## wolframite-type MgMoO4 (P2/c)
PBEsol results
energy of formation: -2.34 eV/atom
measured: MgMoO4 (C2/m): formation enthalpy = -2.425 eV/atom (298 K)

## Tl2Cu2SnS4 (Ibam), on the r2SCAN structure
HSE06 results
calculated band gap: 1.04 eV
measured: band gap = 1.4 eV (powder)